First-principles data

Zr2CoP (space group Pmmn) by DFT (r2SCAN) => V/N 17 Å³ per atom
tetragonal NaCaN (space group P4/nmm) by DFT (r2SCAN) => calculated VBM–CBM gap 1.6 eV
Cu3PSe4 (space group Pmn21) by DFT (r2SCAN) => m_e* 0.13 mₑ
orthorhombic Rb2SnAs2 (space group Ibam) by r2SCAN+rVV10 => V/N 36 Å³ per atom [expt.: volume 36.15 Å³/atom (diffraction)]
monoclinic PbP2O6 (space group C2) by DFT (r2SCAN) => formation enthalpy -2.1 eV/atom
orthorhombic VO (space group Pmmn) by DFT (r2SCAN) => energy of the lowest non-ferromagnetic order relative to the ferromagnetic state -455 meV per magnetic atom
hexagonal Rb3BaSbTe (space group P-6m2) by hybrid DFT (HSE06) => calculated VBM–CBM gap 1.5 eV
alpha-WO3 (space group P4/nmm) by hybrid DFT (HSE06) => calculated VBM–CBM gap 1.8 eV [expt.: WO3 (P21/c): band gap 2.8 eV (approximate)]